First-principles data

We ran LDA on InGaSb2 (P3m1) (-1% biaxial strain in the (10-10) plane) and found that its average volume per atom is 30.3 Å³/atom.
We ran WC on FePtNi6 (P4/mmm) (remark: doubtful: it includes the strain energy of another functional's geometry) and found that its formation enthalpy is -0.06 eV/atom.
We ran HSE06 on InVO4 (I4_1/a) and found that its calculated Eg is 3.09 eV.
We ran PET-OMat-S+D3(BJ) (machine-learned potential) on Na3HI2 (P4/mmm) and found that its formation enthalpy is -0.98 eV/atom.
When B2 MgTl (Pm-3m) is calculated with PBEsol, the a-axis lattice constant is 3.616 Å, the volumetric mass density is 8.030 g/cm3, the average nearest-neighbor distance is 3.132 Å, the shortest Mg–neighbor distance in the first coordination shell is 3.132 Å and the longest Mg bond length in the first coordination shell is 3.132 Å. As measured, MgTl (Pm-3m) has a = 3.63 Å (CsCl type).
When Co3PdPt2 (P3m1) is calculated with r2SCAN, the DOS near EF (about ±0.2 eV) is 0.830 states/eV per atom, the electron spin polarization in an energy window around EF is -61.86 % and the largest atomic spin magnetic moment is 2.114 μ_B.
When OsBC (P6_3mc) is calculated with PET-OMat-S (machine-learned potential), the lowest zone-centre optic mode frequency (negative when imaginary) is -147.2 1/cm.
We ran PBEsol on PbCaZrNbO6 (F-43m) and found that its DOS near EF (about ±0.2 eV) is 0.321 states/eV per atom.
When GaGe (P6_3/mmc) is calculated with AM05, the formation enthalpy is 0.15 eV/atom.
When Co3PtSi4 (R3) is calculated with r2SCAN (remark: doubtful: it includes the strain energy of another functional's geometry), the formation enthalpy is -0.38 eV/atom.
When zinc-blende AlN ((111) biaxial strain, ε = -2%) is calculated with GW (G0W0 from PBE), the calculated Eg is 4.66 eV. Experimentally, unstrained AlN (zincblende, F-43m) has a band gap of 5.34 eV.
When WO2Br2 (Pmma) (uniaxial [100] strain of -1%) is calculated with rev-vdW-DF2 (remark: doubtful), the electron effective mass is 0.41 m₀.
When B2NSb (P3m1) is calculated with PBE, the average volume per atom is 12.2 Å³/atom.
We ran rSCAN on RuCuAl (F-43m) and found that its formation enthalpy is 0.19 eV/atom.
When LiLaGeP2 (Pmmm) is calculated with SCAN (remark: doubtful: it includes the strain energy of another functional's geometry), the formation enthalpy is -0.79 eV/atom.
When MgCu3O4 (Pm) is calculated with SevenNet-l3i5 (machine-learned potential), the average volume per atom is 11.5 Å³/atom.
We ran PBE on ScMg2 (I4_1/amd) and found that its DOS near EF (about ±0.4 eV) is 0.869 states/eV per atom.
When CoPdNi2Si2Ge2 (Pm) is calculated with PBEsol, the ⟨dNN⟩ (Co site, 10-fold coordination) is 2.518 Å.
We ran SevenNet-l3i5 (machine-learned potential) on rock-salt PbSe (Fm-3m) and found that its G_Hill is 21.41 GPa, its Hill Young's modulus EH is 55.59 GPa, its elastic stiffness constant C11 is 102.1 GPa, its elastic stiffness constant C12 is 17.73 GPa, its elastic stiffness constant C44 is 13.10 GPa and its ν (Hill average) is 0.298. In experiments on it, the shear modulus is 25.3 GPa (300 K, ultrasonic pulse-echo), the Young's modulus is 64.3 GPa (polycrystal, PECS sintered, resonant ultrasound spectroscopy), the C11 is 123.7 GPa (300 K), the C12 is 19 GPa (300 K), the C44 is 16 GPa (cubic) and the Poisson's ratio is 0.291 (isotropic average of measured elastic constants).
We ran MEAM (force field) on Al (9 GPa) and found that its average volume per atom is 15.1 Å³/atom. When Al (Fm-3m) at ambient pressure is measured, the volume is 16.41 Å³/atom (diffraction).
We ran PET-OMat-S (machine-learned potential) on In2AlN2As (P3m1) and found that its average volume per atom is 17.9 Å³/atom.
When NaGeN (P6_3mc) is calculated with PBE, the average volume per atom is 14.6 Å³/atom.
We ran PW91 on CoPt (Pm-3m) and found that its average volume per atom is 13.7 Å³/atom. When CoPt (P4/mmm) is measured, the volume is 13.34 Å³/atom (diffraction).
We ran PBE on LaYNb2O8 (C2) (sheared by +3.38% between the [001] and [010] axes) (remark: doubtful) and found that its electron effective mass is 1.47 m₀.
When ordered Sc0.5Al0.5N (R-3m) ((10-10) biaxial strain, ε = -0.5%) is calculated with PBEsol, the average volume per atom is 9.7 Å³/atom.
When LiTi2Te4 (Fd-3m) is calculated with MACE-MPA-0 (machine-learned potential), the G_Hill is 11.93 GPa, the Hill Young's modulus EH is 32.69 GPa, the elastic stiffness constant C11 is 53.34 GPa, the elastic stiffness constant C12 is 36.20 GPa and the elastic stiffness constant C44 is 14.89 GPa.
We ran AM05 on Li4Tl2CS (R-3m) and found that its formation enthalpy is 0.02 eV/atom.
We ran LDA on norsethite BaMgC2O6 (R-3c) and found that its calculated Eg is 4.20 eV.
When BaCaW2O8 (I-4) (at 15 GPa) is calculated with r2SCAN, the average volume per atom is 12.9 Å³/atom.
When NdAu2Ge2 (I4/mmm) is calculated with MACE-MPA-0 (machine-learned potential), the average volume per atom is 20.9 Å³/atom.
We ran PBEsol on HfTiVN3 (P-3m1) (ordered P-3m1 structure with 0% unlike-atom pairs) and found that its formation enthalpy is -1.67 eV/atom.
When Mg2TiSnO6 (R3) is calculated with rigid-ion Morse (force field), the lowest zone-centre optic mode frequency (negative when imaginary) is 190.3 1/cm.